DFT results

We ran DFT-PBEsol on the (10-10) 2H-aluminum phosphide surface (d_slab = 13.4 Å) and found that its computed direct band gap is 1.821 eV. Experimentally, bulk AlP (F-43m) has a smallest direct gap of 3.62 eV (experimental value from Madelung's handbook).
When a sheet of SnPtSSe3 (Pm) (2 layers) is calculated with DFT (LDA), the computed direct band gap is 0.957 eV.
When KO3Br (R3m) is calculated with HSEsol, the computed direct band gap is 4.968 eV.
When the (11-20) Ge3 S1 Se1 Te1 surface (P3m1) (d_slab = 9.9 Å) is calculated with DFT-HSE06 (remark: doubtful: the cells may differ in a second way, such as a distortion that only some of them made, so their differences needn't come from the stated change), the computed direct band gap is 0.927 eV.
When the (001) surface of LuGaO3 (C2/m) (17.9 Å film) is calculated with DFT-HSE06, the computed direct band gap is 3.268 eV.
When Si3C5 (Cm) is calculated with rev-vdW-DF2, the computed direct band gap is 0.323 eV.
We ran WC on the (110) surface of Si (Ia-3) (9.3 Å film, hydrogen-capped) and found that its computed direct band gap is 0.568 eV. In experiments on bulk Si (BC8, Ia-3), the band gap is 0.03 eV (direct).
We ran HSE06@PBE on the (11-20) O1 S1 Sr2 surface (R-3m) (d_slab = 7.9 Å) and found that its computed direct band gap is 3.186 eV.